{"compound": "Ca3CoO6Rh", "space_group": "R-3c, rhombohedral", "method": "DFT (r2SCAN)", "E_f [eV per atom]": -2.27}
{"compound": "tetragonal TlInTe2", "space_group": "I4/mcm", "method": "an optimally tuned hybrid (PBE-based)", "tuned short-range exact-exchange mixing parameter [%]": 25.4, "second central moment of the Wannier function used in the tuning procedure [Å²]": 5.61}
{"compound": "AlIr2O6", "space_group": "P42/mnm", "system": "(210) surface", "method": "DFT (r2SCAN)", "surface formation energy [J/m^2]": 2.09}
{"compound": "tetragonal double perovskite Ba2HoO6Ta", "method": "DFT (r2SCAN)", "D_calc [g/cc]": 7.94, "E_hull (compound itself excluded from the hull) [meV/atom]": -89}
{"compound": "Mg2GaPN4", "space_group": "Pmn21", "method": "hybrid DFT (HSE06)", "theoretical E_g^dir [eV]": 4.05, "theoretical band gap including spin-orbit coupling [eV]": 4.05}
{"compound": "Cs2CuNbSe4", "space_group": "Fddd, orthorhombic", "method": "r²SCAN+rVV10", "mean atomic volume [Å3/atom]": 33.0, "measured": "volume = 33.39 Å³/atom (293 K, diffraction)"}
{"compound": "Ag16Hg8Ge7RuO32", "space_group": "P1", "method": "DFT (r2SCAN)", "remark": "the magnetic order is undecided", "highest magnetic moment on any atom [Bohr magnetons]": 0.41, "magnetic polarization J [T]": 0.01, "unsigned degree of spin polarisation at E_F [%]": 0.00, "FM stabilisation energy against the most favourable competing order [meV per magnetic atom]": 0.0}
{"compound": "Hf2Ni2Pd", "space_group": "P4/mbm, tetragonal", "method": "DFT (r2SCAN)", "net magnetic moment μ [μ_B/atom]": 0.00}
{"compound": "chalcopyrite GaLiTe2", "space_group": "I-42d, tetragonal", "method": "DFT (r2SCAN)", "r2SCAN-calculated ε_inf": 6.63}
{"compound": "BaCaCdSe3", "space_group": "Cmcm, orthorhombic", "method": "hybrid DFT (HSE06)", "theoretical E_g^dir [eV]": 2.72, "theoretical band gap including spin-orbit coupling [eV]": 2.60, "D_calc [g/cc]": 4.98, "E_hull (compound itself excluded from the hull) [meV/atom]": 47}
{"compound": "O11V6", "space_group": "P-1, triclinic", "method": "r²SCAN+U+rVV10", "mean atomic volume [Å3/atom]": 10.0, "measured": "volume = 10.00 Å³/atom (diffraction)"}
{"compound": "Cd2CuInS4", "space_group": "I-42m, tetragonal", "system": "(102) face", "method": "r²SCAN+rVV10", "surface formation energy [J/m^2]": 0.64}
{"compound": "Cu3In5La2", "space_group": "Ibam, orthorhombic", "system": "face: (1 0 1)", "method": "DFT (r2SCAN)", "E_surf of the energetically most favourable (101) termination [J/m^2]": 0.88}
{"compound": "B2SiV5 T2 phase", "method": "DFT (r2SCAN)", "modulus of rigidity [GPa]": 187, "Young's modulus [GPa]": 444}
{"compound": "orthorhombic CaO3Ti", "space_group": "Pnma, orthorhombic", "system": "neutral Ti vacancy (VTi), Ti-rich limit", "method": "DFT (r2SCAN)", "E_f [eV]": 13.96}
{"compound": "O12Sc4Zr3", "space_group": "R-3, rhombohedral", "method": "DFT (r2SCAN)", "E_f [eV per atom]": -3.71}
{"compound": "Co2Ge2Ni", "space_group": "Pmma, orthorhombic", "method": "DFT (PBEsol)", "D_calc [g/cc]": 8.80, "E_hull (compound itself excluded from the hull) [meV/atom]": -21, "density of states at the Fermi level [per eV per atom]": 0.75}
{"compound": "V5Sn", "space_group": "Cmmm", "method": "DFT (PBEsol)", "bulk elastic modulus [GPa]": 182}
{"compound": "CoNi7Si8", "space_group": "P-1, triclinic", "method": "DFT (r2SCAN)", "charge-current spin polarization P_j (majority spin positive) [%]": 0.00, "minimum directional plasma frequency [eV]": 3.55, "largest principal plasma frequency [eV]": 4.30, "resistivity–mean free path product [10⁻¹⁶ Ω m²]": 18.6, "ρ_0λ along the optimal transport axis [10⁻¹⁶ Ω m²]": 16.6, "ρ × λ (worst-case axis) [10⁻¹⁶ Ω m²]": 20.2}
{"compound": "Sr3Ir", "space_group": "Pnma", "method": "vdW-DF-cx", "D_calc [g/cc]": 5.61, "E_hull (compound itself excluded from the hull) [meV/atom]": 11, "density of states at the Fermi level [per eV per atom]": 0.57}
{"compound": "Hf5Ir3", "space_group": "P63/mcm, hexagonal", "method": "DFT (r2SCAN)", "bulk elastic modulus [GPa]": 171}
{"compound": "Co4Al3Sn", "space_group": "R-3m", "method": "DFT (r2SCAN)", "bulk elastic modulus [GPa]": 173}
{"compound": "NiO(OH)", "space_group": "Cm", "method": "r²SCANh", "highest magnetic moment on any atom [Bohr magnetons]": 0.90, "magnetic polarization J [T]": 0.36, "FM stabilisation energy against the most favourable competing order [meV per magnetic atom]": 0.0}
{"compound": "Cl40GeTl24Zn7", "space_group": "I-4m2, tetragonal", "method": "HSEsol", "net magnetic moment μ [μ_B/atom]": 0.00}